DFT results

[r2SCAN] Ge3CO8 (C2, monoclinic): mean electron effective mass = 0.49 m_e
[PET-OMat-S (machine-learned potential)] FeNi3 (R-3m, rhombohedral), uniaxial [0001] strain of -2.4%: volume = 10.8 Å³/atom; vs expt.: unstrained FeNi3 (Pm-3m): volume = 11.14 Å³/atom (diffraction)
[GFN1-xTB (tight binding)] Al4NP3 (R3m), on the lattice of Ga4NP3: elastic constant C44 = 28.94 GPa
[GFN1-xTB (tight binding)] hcp Ir (P63/mmc), +1% biaxial strain in the (0001) plane (remark: without LO-TO splitting): highest zone-center phonon frequency = 107 cm-1
[LDA] SnZrPb2O6 (I4mm, tetragonal), (001)-plane biaxial strain: +1%: energy relative to the unstrained cell = 2.415 meV/atom, mean in-plane stress, positive in tension = 2.792 GPa
[PBEsol] AuAg3In2 (P-6m2), on the lattice of AuCu3In2: mean distance to the nearest neighbour = 2.640 Å, mean distance from the Ag site to its first shell of neighbours = 2.884 Å
[PBE] Sc2AlN3 (C2/m), -4.5% uniaxial strain along [100] (remark: doubtful: the gap is so narrow that the bands may be inverted): hole mass (harmonic mean over directions) = 0.415 m_e
[PBEsol] Ag5As (R32), -0.8% biaxial strain in the (0001) plane: lattice constant a = 4.992 Å, lattice constant c = 14.03 Å, density = 10.10 g/cm³, mean distance to the nearest neighbour = 2.863 Å, shortest distance from As to its first shell of neighbours = 2.871 Å, longest distance from As to its first shell of neighbours = 2.882 Å